Calculated properties

At the HSE06 level, Mg3ZrSc2Pd6 (Immm) shows an average DOS within approximately ±0.4 eV of the Fermi level of 0.489 states/eV per atom.
At the TM level, L12 scandium trialuminide (Pm-3m) shows an average DOS within approximately ±0.4 eV of the Fermi level of 0.325 states/eV per atom.
At the optB88-vdW level, VSeCl (P2_1/m) (remark: doubtful: the result may owe much to the strain of another method's geometry) shows an average DOS within approximately ±0.4 eV of the Fermi level of 0.623 states/eV per atom, a degree of spin polarisation around EF of -13.91 % and a largest local spin magnetic moment μ_spin of 0.310 μ_B.
At the rev-vdW-DF2 level, Cr5NiPt2N2 (I4/mmm) (remark: doubtful) shows an average DOS within approximately ±0.4 eV of the Fermi level of 1.099 states/eV per atom, a degree of spin polarisation around EF of 20.30 % and a largest local spin magnetic moment μ_spin of 2.101 μ_B.
According to r²SCAN+rVV10, MnPd3 (R-3m) has an average DOS within approximately ±0.4 eV of the Fermi level of 0.741 states/eV per atom, a degree of spin polarisation around EF of -20.79 % and a largest local spin magnetic moment μ_spin of 4.225 μ_B. As measured, MnPd3 (long-period Cu3Au-type superlattice, I4/mmm) has an ordered moment of 4.1 μB (powder, for Mn, neutron diffraction).
According to PBEsol, Zr3ScAg4Ga4 (C2/m) has an average DOS within approximately ±0.4 eV of the Fermi level of 0.662 states/eV per atom, a G_VRH of 55.20 GPa, a Young's modulus (Voigt–Reuss–Hill average) of 142.3 GPa, a frequency of the highest optical mode at Γ in the computed cell of 241.1 cm⁻¹, a ΔE_mix vs. P63/mmc ScAgGa and P63/mmc ZrAgGa of -1.933 meV atom⁻¹ and a νH of 0.289.
At the PBEsol level, MnPtNi2 (C2/m) shows an average DOS within approximately ±0.4 eV of the Fermi level of 1.053 states/eV per atom, a degree of spin polarisation around EF of 19.97 % and a largest local spin magnetic moment μ_spin of 3.300 μ_B.
At the optB86b-vdW level, L10 NiPt (P4/mmm) shows an average DOS within approximately ±0.4 eV of the Fermi level of 1.527 states/eV per atom, a degree of spin polarisation around EF of -33.64 % and a largest local spin magnetic moment μ_spin of 0.708 μ_B. Measurements on Ni0.5Pt0.5 (alloy, Fm-3m) find an ordered moment of 0.28 μB (for Ni, magnetic diffuse neutron scattering).
According to rVV10, Pt4S3Se5 (P3m1) (+2% biaxial strain in the (0001) plane) has an average DOS within approximately ±0.4 eV of the Fermi level of 0.280 states/eV per atom, a ΔE vs. the undeformed cell of 8.522 meV atom⁻¹ and an average in-plane normal stress (+ tensile, − compressive) of 3.257 GPa.
According to r²SCAN+SOC, Si4Ge3C (Cm) has an average DOS within approximately ±0.4 eV of the Fermi level of 0.060 states/eV per atom.
According to MS1, Ti2NbV2Fe (C2/m) has an average DOS within approximately ±0.4 eV of the Fermi level of 0.941 states/eV per atom and a ΔE_mix vs. R-3m Ti2V3Fe and R-3m Ti2Nb3Fe of 23.86 meV atom⁻¹.
According to AM05, AuNiSn4 (P4/mmm) has an average DOS within approximately ±0.4 eV of the Fermi level of 0.447 states/eV per atom.
At the r2SCAN level, Co4GaAl3 (Pmmm) shows an average DOS within approximately ±0.4 eV of the Fermi level of 0.494 states/eV per atom.
At the r²SCAN+rVV10 level, Y5ScN4 (C2/m) shows an average DOS within approximately ±0.4 eV of the Fermi level of 0.363 states/eV per atom and a ΔE_mix vs. P-3m1 Sc3N2 and P-3m1 Y3N2 of 42.10 meV atom⁻¹.
At the HSE06 level, La2AlGa (C2) shows an average DOS within approximately ±0.4 eV of the Fermi level of 0.757 states/eV per atom.
According to r²SCAN+rVV10, GeIn4STe6 (P-3m1) (on the lattice of GeSc4STe6) has an average DOS within approximately ±0.4 eV of the Fermi level of 0.275 states/eV per atom.
At the PBEsol level, Ag3Mg2BiO6 (C2/m) (on the lattice of Na3Mg2BiO6) shows an average DOS within approximately ±0.4 eV of the Fermi level of 0.234 states/eV per atom.
According to r2SCAN, RuO2 (P42/mnm) has an average DOS within approximately ±0.4 eV of the Fermi level of 0.603 states/eV per atom, a directionally averaged bare plasma frequency of 3.448 eV, an ωp (basal plane) of 3.500 eV, an unscreened plasma frequency along c of 3.340 eV, a ρ0λ averaged over transport directions of 13.99 10⁻¹⁶ Ω m² and an in-plane ρλ product of 13.63 10⁻¹⁶ Ω m². In the lab, it shows a plasma energy of 5.22 eV (Drude term of Drude-Lorentz fit, bulk) and a plasma energy of 3.16 eV (in the basal plane, for light polarised along a, at 10 K and at room temperature, from optical reflectivity, on a single crystal).
According to r²SCAN+SOC, CoGe2 (Cmce) (-1.5% biaxial strain in the (001) plane) has an average DOS within approximately ±0.4 eV of the Fermi level of 0.379 states/eV per atom.
According to LDA, rock-salt zirconium nitride has an average DOS within approximately ±0.4 eV of the Fermi level of 0.297 states/eV per atom.
According to HSE06, Mn2Fe4Al3In3 (I4/mmm) (remark: doubtful: it relaxed to a cell whose proportions differ from the given one's by over 8%) has an average DOS within approximately ±0.4 eV of the Fermi level of 0.302 states/eV per atom, a degree of spin polarisation around EF of -8.65 % and a largest local spin magnetic moment μ_spin of 4.291 μ_B.
According to r²SCAN+SOC, YRuGeSi2 (Fmm2) has an average DOS within approximately ±0.4 eV of the Fermi level of 0.342 states/eV per atom.
According to LDA, WMo3 (Immm) has an average DOS within approximately ±0.4 eV of the Fermi level of 0.624 states/eV per atom.
At the HSE06 level, Sc4TiVNi6 (C2/m) shows an average DOS within approximately ±0.4 eV of the Fermi level of 0.454 states/eV per atom.
According to OFR2, Mg4NiRh (P2/m) has an average DOS within approximately ±0.4 eV of the Fermi level of 0.390 states/eV per atom and a ΔE_mix vs. I4/mmm Mg2Rh and I4/mmm Mg2Ni of -1.546 meV atom⁻¹.
According to r²SCAN-L, indium antimonide (InSb) (Cmcm) (+1.2% biaxial strain in the (010) plane) has an average DOS within approximately ±0.4 eV of the Fermi level of 0.416 states/eV per atom, a ΔE vs. the undeformed cell of 0.926 meV atom⁻¹ and an average in-plane normal stress (+ tensile, − compressive) of 0.783 GPa.
At the PBEsol level, PtPbSe (Pca2_1) shows an average DOS within approximately ±0.4 eV of the Fermi level of 0.216 states/eV per atom, a G_VRH of 45.24 GPa, a Young's modulus (Voigt–Reuss–Hill average) of 119.1 GPa, a νH of 0.317, an aggregate compressional wave velocity VP of 3.704 km/s and a speed of sound (shear waves, polycrystal) of 1.919 km/s.
At the r2SCAN level, Bi3GaO (Pm-3m) shows an average DOS within approximately ±0.4 eV of the Fermi level of 0.696 states/eV per atom and a frequency of the highest optical mode at Γ in the computed cell of 229.4 cm⁻¹.
According to r²SCAN+rVV10, CsRbPdCuCl6 (I-4m2) has an average DOS within approximately ±0.4 eV of the Fermi level of 0.227 states/eV per atom.
According to AM05, Ni4SeO3 (I-42m) has an average DOS within approximately ±0.4 eV of the Fermi level of 0.690 states/eV per atom and a ΔE_mix vs. P42/mmc NiO and P42/mmc NiSe of 185.7 meV atom⁻¹.
At the optB88-vdW level, MgHfAs2 (C2/m) shows an average DOS within approximately ±0.4 eV of the Fermi level of 0.195 states/eV per atom.
According to PBEsol+SOC, La2CuZnN (P4/mmm) has an average DOS within approximately ±0.4 eV of the Fermi level of 0.641 states/eV per atom.